DFT results

HSE06 gives Rh2CuGa (Fm-3m, no. 225) a mean atomic volume of 13 Å³/atom.
r2SCAN gives Li7TaO6 (R3, no. 146) (ε_[0001] = -1.2%, uniaxial) a mean atomic volume of 9 Å³/atom.
LDA gives Pt5AlGa (P4/mmm, no. 123) a mean atomic volume of 15 Å³/atom.
PBEsol predicts that Al5AsSb4 (I-4m2, no. 119) has a mean atomic volume of 28 Å³/atom.
r²SCAN+SOC gives AgCu2Sn4 (R-3m) a mean atomic volume of 21 Å³/atom.
HSE06 predicts that BaB2ZrS3O3 (P1, no. 1) has a mean atomic volume of 18 Å³/atom.
CAM-B3LYP predicts that ZnHg4SSeTe3 (Cm, no. 8) has a mean atomic volume of 31 Å³/atom.
optB88-vdW predicts that HfTaNbC2 (C2) has a mean atomic volume of 14 Å³/atom.
HSE06 predicts that In2NP (P3m1) has a mean atomic volume of 20 Å³/atom.
r2SCAN predicts that B2PSb (R3m, no. 160) has a mean atomic volume of 15 Å³/atom.
HSE06+D3 predicts that YHAt2 (P63/mmc) has a mean atomic volume of 29 Å³/atom.
HISS+SOC gives Pd4Mg3Al (I4/mmm, no. 139) a mean atomic volume of 15 Å³/atom.
GFN1-xTB (tight binding) predicts that Nb3WS8 (C2/m, no. 12) has a mean atomic volume of 15 Å³/atom.
HSE06 gives B2 barium telluride a mean atomic volume of 38 Å³/atom. As measured, BaTe (Fm-3m) has a volume of 42.62 Å³/atom (diffraction).
PET-MAD-S 1.6 (machine-learned potential) predicts that CsNaSeF6 (P312, no. 149) ((0001) plane strained biaxially by +2%) has a mean atomic volume of 21 Å³/atom.
PET-OMat-S+D3(BJ) (machine-learned potential) gives zinc aluminum selenide (I-42m, no. 121) a mean atomic volume of 23 Å³/atom. When ZnAl2Se4 (I-4) is measured, the volume is 23.58 Å³/atom (diffraction).
r2SCAN gives MgPbSn4Se6 (P2/m, no. 10) a mean atomic volume of 27 Å³/atom.
revTPSS predicts that BaSr2GaO (P4/mmm, no. 123) has a mean atomic volume of 28 Å³/atom.
LDA gives SnCd2SSe2 (P3m1, no. 156) a mean atomic volume of 22 Å³/atom.
PBEsol gives MoPt3 (Pm-3m, no. 221) a mean atomic volume of 15 Å³/atom.
LDA predicts that Ge3Si2C (P3m1, no. 156) ((11-20) plane strained biaxially by +2.4%) has a mean atomic volume of 19 Å³/atom.
PBEsol predicts that scandium trialuminide (R-3m, no. 166) has a mean atomic volume of 17 Å³/atom.
r2SCAN gives Hf3TiCN3 (Pm-3m, no. 221) a mean atomic volume of 11 Å³/atom.
TM predicts that Ni6HfAl (P-6m2, no. 187) has a mean atomic volume of 12 Å³/atom.